DFT results

Q: What does r²SCAN+rVV10 give for Sr7Ge5N4 in No. 11?
A: The volume is 22.9 Å³ per atom.

Q: What does r2SCAN give for rock-salt TaC in Fm-3m?
A: The volume is 11.1 Å³ per atom.
Measurements on it find a volume of 11.04 Å³/atom (diffraction).

Q: What does r²SCAN+rVV10 give for Ba2HgTaO6 in No. 148?
A: The volume is 14.8 Å³ per atom.

Task: estimate the r2SCAN result for BaAu12 in No. 226.
Answer: volume 20.9 Å³ per atom

Task: estimate the r2SCAN result for Cr2AlSi3 in P4mm.
Answer: volume 12.1 Å³ per atom

Q: What does r2SCAN give for TlAgZn2As2S6 in No. 121?
A: The volume is 23.2 Å³ per atom.

Task: estimate the r²SCAN+rVV10 result for BaCu2SiTe4 in No. 152.
Answer: volume 29.5 Å³ per atom

Task: estimate the r²SCAN+rVV10 result for B2 KI.
Answer: volume 38.1 Å³ per atom
In the lab, KI (Fm-3m) shows a volume of 44.09 Å³/atom (diffraction).